MgZrF6 [R-3] by HSE06 hybrid DFT -> calculated E$_g$ (direct) 9.217 eV
Re$_3$Ga [Fm-3m] by HSE06 hybrid DFT -> calculated energy gap 0.00 eV
Sc$_2$Al$_3$N$_5$ [Imm2] by PET-OMat-S (machine-learned potential) -> bulk modulus B$_0$ 160 GPa
C15 NbCo$_2$ [Fd-3m], +3% uniaxial strain parallel to [111] by r2SCAN meta-GGA -> lattice parameter along the a axis 6.709 Å, ρ 9.283 g/cm^3, ⟨d$_{NN}$⟩ 2.489 Å, shortest Nb–neighbor distance in the first coordination shell 2.753 Å, distance from Nb to its farthest first-shell neighbor 2.933 Å, mean transverse strain ε$_{trans}$ -0.753 % [measured: unstrained NbCo2 (MgCu2 type, Fd-3m): a = 6.777 Å]
NbPt$_2$S$_2$Se$_4$ [P3m1] by PBEsol+DMFT -> maximum dynamically screened moment of a d shell in the paramagnetic state 0.253 μ_B, largest unscreened (instantaneous) d-shell local moment 1.703 μ_B, effective mass enhancement 1.176
B$_4$PAsSb$_2$ [Amm2] by GGA-PBEsol (remark: doubtful) -> static k value 11.4
B$_7$AlN$_4$P$_4$ [P3m1] by PET-OMat-S (machine-learned potential) -> elastic modulus C$_{44}$ 78.41 GPa, Hill-averaged Poisson ratio 0.273, polycrystalline P-wave velocity 10.43 km s⁻¹, polycrystalline shear wave velocity 5.832 km s⁻¹, Debye temperature (elastic) 913.2 K
manganese metasilicate [R-3], +0.8% biaxial strain parallel to (0001) by MACE-MPA-0 (machine-learned potential) -> volume per atom 10.1 Å³ per atom [measured: unstrained MnSiO3 (P-1): volume 11.60 Å³/atom (diffraction)]